DFT results

Crystal  Symmetry  System  Theory  Remark  Result  experimental value
AlB2-type niobium diboride  #191  biaxially strained by +2.4% in the (0001) plane  r²SCAN  -  lowest optical phonon at the zone centre (negative if imaginary) 404.4 cm⁻¹  -
Mn2AlB2 MAB phase  Cmmm  -2.4% uniaxial strain along [100], other dimensions held  GGA-PBE  -  density of states within about 0.2 eV of the Fermi level 0.491 states/eV per atom; spin polarisation near the Fermi level 35.68 %; largest spin moment on one atom 0.397 μB; energy relative to the unstrained cell 7.994 meV/atom; uniaxial stress, positive in tension -11.93 GPa  unstrained Mn2AlB2 (Cmmm): ordered moment = 0.71 μB (for Mn, 1.6 K, neutron powder diffraction)
YGaN2  R-3m  -  GGA-PBEsol  without LO-TO splitting  highest zone-center phonon frequency 585 cm⁻¹  -
BiSbSTe2  -  sheet, -1% biaxial strain in its plane  revPBE  -  ionization potential 5.10 eV  -